Task: estimate the DFT-HSE06 result for AsInSSe2 [#156].
Answer: calculated band gap 1.0 eV

Q: What does DFT (LDA) give for wurtzite SZn?
A: The electron effective mass is 0.16 m_e.
As measured, it has an electron mass of 0.28 m_e (experimental value quoted from Madelung's 1992 compilation).

Q: What does MACE-MPA-0 (machine-learned potential) give for CaPd2GeSi [P4/nmm]?
A: The volume is 19 Å³/atom.

Task: estimate the DFT-PBEsol result for Ir3Nb [#194].
Answer: formation energy -0.6 eV/atom